Simulation summary

## SnGe2Te3 [P4/mmm]
SevenNet-0 (machine-learned potential) results
volume: 29.0 Å³ per atom

## brookite TiO2 [Pbca], -0.5% isotropic strain within the (001) plane
SevenNet-0 (machine-learned potential) results
volume: 11.0 Å³ per atom
measured: unstrained TiO2 (Pbca): volume = 10.72 Å³/atom (diffraction)